According to GGA-PBEsol, CdSnO3 (space group C2/m) (-1.2% biaxial strain in the (001) plane) (remark: doubtful) has a m_h* (harmonic average over directions) of 3.711 m₀.
At the PBE+D3(BJ) level, P2PbSi (space group P3m1, No. 156) shows a unit cell dimension a of 3.720 angstrom, a lattice parameter c of 8.459 angstrom, a density ρ of 4.869 g/cc, an average nearest-neighbor distance of 2.347 angstrom, a d_min(Si–first shell) of 2.206 angstrom and a maximum first-shell Si–neighbour separation r_max of 2.343 angstrom.
Experiment gives MoS2Se2W (alloy, P63/mmc) an optical gap of 1.74 eV (nanostructure, UV-Vis absorbance). According to GFN1-xTB (tight binding), MoS2Se2W (space group Cm, No. 8) has a computed E_g (direct) of 1.533 eV.
According to GGA-PBE, a two-dimensional (2D) nanosheet of Se2SnTe2Zr (under an in-plane biaxial strain of +1.2%) (remark: doubtful) has an average DOS within approximately ±0.2 eV of the Fermi level of 0.222 states/eV per atom.
At the rigid-ion Morse (force field) level, Ca2O6SnZr (space group Pmm2, No. 25) (remark: without LO-TO splitting) shows a top zone-centre optical mode of 968 cm⁻¹.
At the GGA-PBE level, HfS8Zr3 (space group Pmm2, No. 25) shows a computed E_g (direct) of 0.954 eV.
According to GGA-PBEsol, GaInN4Sc2 (space group P4/mmm, No. 123) has a V/N of 11.2 Å³/atom.
Experimentally, BN (hexagonal (layered), P63/mmc) has a smallest direct gap of 6.42 eV (film, 300 K, photocurrent excitation spectroscopy). According to GW (G0W0@PBE), h-BN (3 GPa) has a computed E_g (direct) of 4.854 eV.
At the DFT-LDA level, Ge9Si (space group I-4m2, No. 119) shows a bulk modulus of 75 GPa.
At the PET-OMat-S (machine-learned potential) level, PtPdGe2 (space group P21/m) (+1.5% uniaxial strain along [010]) shows a V/N of 16.8 Å³/atom.
At the LAK level, AlIn3O6 (space group R3, No. 146) shows a m_h* (harmonic average over directions) of 2.857 m₀.
At the GGA-PBE level, In2MnFeO6 (space group R3) (remark: not the ground state) shows an average DOS within approximately ±0.2 eV of the Fermi level of 0.571 states/eV per atom, a spin polarisation near the Fermi level of -95.52 % and a largest single-site spin moment (m_max) of 3.557 Bohr magnetons.
According to GGA-PBE, GaSb (space group P4/mmm, No. 123) has an average DOS within approximately ±0.2 eV of the Fermi level of 0.469 states/eV per atom and an average band velocity magnitude at E_F of 10.04 10⁵ m/s.
According to GGA-PBE, hexagonal BaSe3V (space group P6_3/mmc, No. 194) ((0001) in-plane biaxial strain of -1%) has a net magnetization of 0.18 μB per atom.
At the PBEsol+D3(BJ) level, Cd2Ge2Sr (space group I4/mmm, No. 139) (remark: doubtful: it includes the strain energy of another functional's geometry) shows an enthalpy of formation of -0.35 eV atom⁻¹.
At the SevenNet-l3i5 (machine-learned potential) level, HfN4Zr3 (space group P4/mmm, No. 123) shows a bulk modulus of 248 GPa.
At the AM05 level, BiCuS2 (space group R3m, No. 160) shows an average DOS within approximately ±0.2 eV of the Fermi level of 0.448 states/eV per atom.
At the r²SCAN level, Ge2Th3 (space group P4/mbm, No. 127) shows a frequency of the lowest Γ-point optical mode (negative values denote imaginary frequencies) of 64.12 cm⁻¹.
According to GGA-PBEsol, Cd3MnO4 (space group Pm-3m, No. 221) (remark: not the ground state) has a net magnetization of 0.61 μB per atom.
According to DFT-LDA, NNb (space group Fm-3m, No. 225) (remark: doubtful) has an average DOS within approximately ±0.2 eV of the Fermi level of 0.420 states/eV per atom.
At the GGA-PBEsol level, AlInN2 (space group Cm, No. 8) ((001) in-plane biaxial strain of +0.8%) (remark: without LO-TO splitting) shows a top zone-centre optical mode of 747 cm⁻¹.
According to GGA-PBEsol, AlB2-type ErSi2 ((0001) in-plane biaxial strain of -2%) (remark: doubtful) has an average DOS within approximately ±0.2 eV of the Fermi level of 2.161 states/eV per atom, an average band velocity magnitude at E_F of 0.991 10⁵ m/s, a spin polarisation near the Fermi level of -84.49 % and an E_strain of -22.17 meV/atom.
At the GGA-PBE level, Mg2N5P3Si4Zn2 (space group P1, No. 1) shows a maximum first-shell P–neighbour separation r_max of 2.413 angstrom.
According to GGA-PBE, AlGaO6Sc2 (space group Cm, No. 8) ((010) in-plane biaxial strain of +1.2%) has a maximum first-shell Ga–neighbour separation r_max of 1.959 angstrom and a (010) out-of-plane strain of -0.588 %.
At the GGA-PBEsol level, InLi2O4Y (space group I-4m2, No. 119) shows a frequency of the lowest Γ-point optical mode (negative values denote imaginary frequencies) of 45.95 cm⁻¹ and an average ε_∞ of 4.191.
According to GGA-PBEsol, AlGa5N6 (space group Cm, No. 8) ((001) in-plane biaxial strain of -3.6%) has an E_strain of 34.98 meV/atom and a ⟨σ_∥⟩ (tension positive) of -14.34 GPa.
At the r²SCAN level, Ge5SiN8 (space group Pm) (-3.6% biaxial strain in the (001) plane) shows a computed E_g (direct) of 3.186 eV.
According to PBE+D3(BJ), PtS4Zr (space group P2/m, No. 10) has a frequency of the lowest Γ-point optical mode (negative values denote imaginary frequencies) of -118.9 cm⁻¹.
At the PBE+D3(BJ) level, C5Si7 (space group P3m1, No. 156) (3 GPa) shows an average DOS within approximately ±0.4 eV of the Fermi level of 0.181 states/eV per atom.
According to PET-OMAD-S+D3(BJ) (machine-learned potential), Cd2Hg2STe3 (space group Pm, No. 6) (+2.4% biaxial strain in (100), no Poisson relaxation) has an E_strain of 10.65 meV/atom and a ⟨σ_∥⟩ (tension positive) of 2.185 GPa.
At the GGA-PBE level, V7Co6B2C6 (space group P6/m) shows an enthalpy of formation of -0.11 eV atom⁻¹.
Experimentally, unstrained O2Si (P42/mnm) has an optical gap of 8.75 eV (single crystal, 290 K, optical absorption threshold). At the HSE06@PBE level, high tridymite (O2Si) ([0001] axis strained uniaxially by +1.6%) shows a computed E_g (direct) of 7.078 eV.